According to r2SCAN+SOC, Bi1 Cu1 Sn1 in R-3m (under 6 GPa) has a volume per atom of 22.6 A^3/atom. According to HSE06+D3(BJ), Hf1 S2 Se2 Sn1 in Cm has a volume per atom of 23.2 A^3/atom. According to HSE06, Ti3C2Si in P63/mmc (+2% biaxial strain in the (10-10) plane) has a volume per atom of 12.2 A^3/atom. Measurements on unstrained Ti3C2Si (P63/mmc) find a volume of 12.06 Å³/atom (diffraction). At the HSE06 level, Mo1 Pd7 in I4/mmm (-0.75% isotropic strain within the (100) plane) shows a volume per atom of 14.7 A^3/atom.